First-principles data

Formula; Symmetry; Case; Theory; Remark; Volume [Å³/atom]; measured
ordered Cd0.5Hg0.5Se; P-4m2; -; GGA-PBEsol; -; 28.6; -
WMoSiGe3; Cm; -1% uniaxial strain along [100]; HSEsol; -; 14.1; -
AgCu; P4/nmm; -; MS0; doubtful: it relaxed to a cell whose proportions differ from the given one's by over 8%; 14.1; -
Nb6Ti2Zr; Fmmm; -; vdW-DF3-opt2; -; 18.0; -
AlBN2; P3m1; ε_biax = -1% in the (0001) plane; PET-MAD-S 1.6 (machine-learned potential); -; 8.1; -
Ti2TaSiC4; P3m1; uniaxial [0001] strain of -0.8%; MACE-MPA-0 (machine-learned potential); -; 12.7; -
ordered HgSe0.75S0.25; Amm2; P = 2 GPa; MACE-MPA-0 (machine-learned potential); -; 30.1; -
HgNaSe; C2/m; -; PET-OMAD-S+D3(BJ) (machine-learned potential); -; 24.4; -
Si2Te3; P-31m; -; LDA; -; 26.5; -
Pb2In7; P-31m; -; GGA-PBEsol; -; 26.7; -
InPtTi; P6_3/mmc; -; HSE06; -; 17.2; -
SnSr2Te3Se; Ama2; -; MACE-MPA-0 (machine-learned potential); -; 36.4; -
ordered Mg0.5Zn0.5O; P-6m2; P = 8 GPa; r²SCAN; -; 10.6; -
Bi2S3; P2_1/m; -; PET-OMat-S (machine-learned potential); -; 29.9; Bi2S3 (Pnma): volume = 25.36 Å³/atom (diffraction)
AlB3N4; P-4m2; +1.5% uniaxial strain along [110]; PET-OMat-S (machine-learned potential); -; 7.1; -
ZnLi2Si; F-43m; -; SCAN; -; 13.4; ZnLi2Si (P-3m1): volume = 16.06 Å³/atom (diffraction)